DFT results

HSE06 gives Sr5AgZn4 (P4/mmm) a density of states N(E) averaged over approximately EF ± 0.2 eV of 0.597 states/eV per atom.
HSE06 predicts that a (110)-oriented surface of TaRu2In (P4/mmm) (4.5 Å film) has an electron work function of 4.5 eV.
PBEsol gives Sn replacing Sb in U3Pd3Sb4 (I-43d) (1 in 16) an a-axis length of 9.583 Å, an average nearest-neighbor distance at the 3-coordinate dopant site of 2.703 Å and a relative change in volume per atom of -0.129 %.
rVV10 predicts that P replacing S (site 1 of 4) in TiMo3S4Se4 (P3m1) (1 in 16) has a substitution energy of 1.5 eV.
As measured, Fe3Ge (Pm-3m) has an ordered moment of 2.2 μB (for Fe, magnetization and Mossbauer spectroscopy). PBEsol gives Fe3Ge (Pm-3m) a density of states N(E) averaged over approximately EF ± 0.4 eV of 0.932 states/eV per atom, a DOS spin polarization near EF of -52.20 % and a maximum site-projected spin moment of 2.142 μB.
r2SCAN predicts that Zr4Ta2SiC4 (C2/m) has a ρ_calc of 8.286 g/cm³, a mean nearest-neighbour (NN) spacing of 2.279 Å, an a-axis length of 5.862 Å, a unit-cell edge length b of 10.09 Å, a cell length c of 5.858 Å and a lattice angle β of the conventional cell of 111.7 degrees.
PBEsol predicts that a (001)-oriented surface of copper diphosphide (P21/c) (6.9 Å film) has an electron work function of 5.3 eV.
r2SCAN gives As replacing Te (site 1 of 2) in NbW3Se6Te2 (P3m1) (1 in 6) a density of states N(E) averaged over approximately EF ± 0.4 eV of 0.388 states/eV per atom.
PBEsol+DMFT gives Hf9Ta2NbO3 (P-3m1) a maximum long-time d-shell magnetic moment in the paramagnetic phase of 0.135 μB, an instantaneous d-shell moment (maximum over sites) of 1.749 μB and a mass enhancement factor of 1.018.
PBEsol gives a (11-20)-oriented surface of RuCo2PtAl4 (R-3m) (4.1 Å film) an electron work function of 4.8 eV.
Measurements on BP (F-43m) find a band gap of 2.0 eV (300 K). LDA gives zinc-blende BP (F-43m) a computed maximum bandgap in the neighbourhood of the Fermi energy of 1.247 eV and a computed E_LUMO − E_HOMO of 1.247 eV.
LDA predicts that a neutral native Ga interstitial in YPdGa2Al4 (P4/mmm) (32-atom cell) has a density of states N(E) averaged over approximately EF ± 0.4 eV of 0.259 states/eV per atom.
PBE0 predicts that Sn substituting for In in Ba2RuInO6 (Fm-3m) (1 in 4) (remark: not the ground state; doubtful: the moment doesn't fit the electron count, so bands are partly filled on this k-mesh) has a computed maximum bandgap in the neighbourhood of the Fermi energy of 1.924 eV, a computed E_LUMO − E_HOMO of 0.000 eV, a net spin magnetisation per cell of 11.25 μB and a maximum site-projected spin moment of 2.104 μB.
r2SCAN+D3(BJ) gives BiSb3Se8 (P1) (remark: doubtful) a directional harmonic mean hole mass ⟨1/mh*⟩⁻¹ of 0.343 m_0.
r2SCAN+D3(BJ) gives As replacing Se in BSeS (P-1) (1 in 12) an a-axis length of 4.076 Å, a unit-cell edge length b of 5.702 Å, a cell length c of 6.319 Å, an avg. dopant–NN distance of 2.001 Å and a relative change in volume per atom of -0.267 %.
HSE06 gives a (110)-oriented surface of Ru3Ir2NiAl2 (P4/mmm) (9.6 Å film) a density of states N(E) averaged over approximately EF ± 0.2 eV of 0.662 states/eV per atom.